When orthorhombic TaCu$_{3}$Se$_{2}$S$_{2}$ (Cmm2) is calculated with DFT (PBEsol), the ε(0) is 7.3.

We ran DFT (PBEsol) on triclinic ordered Sr$_{0.5}$Ca$_{0.5}$MgO$_{4}$ (P$\bar{1}$) and found that its ε(0) is 10.4.

When monoclinic ordered Cd$_{0.25}$Zn$_{0.75}$Te (Pm) is calculated with DFT (PBEsol) (remark: doubtful), the ε(0) is 11.2.

Measurements on KMgF3 (Pm-3m) find a static permittivity of 5.39 (single crystal, infrared reflectivity at room temperature). We ran DFT (PBEsol) on perovskite KMgF3 (Pm-3m) and found that its ε(0) is 6.7.

We ran DFT (PBEsol) on monoclinic Ti$_{2}$ScLuO$_{7}$ (C2) and found that its ε(0) is 15.8.

When monoclinic ordered ZnGeAs$_{0.5}$P$_{1.5}$ (C2) is calculated with DFT (PBE) (remark: doubtful), the ε(0) is 15.1.

When trigonal HfSiC$_{2}$ (P3m1) is calculated with DFT (PBEsol), the ε(0) is 18.0.

Measurements on TiPbO3 (P4mm) find a static permittivity of 200 (perovskite, approximate value). We ran DFT (PBEsol) on macedonite (TiPbO$_{3}$) and found that its ε(0) is 78.0.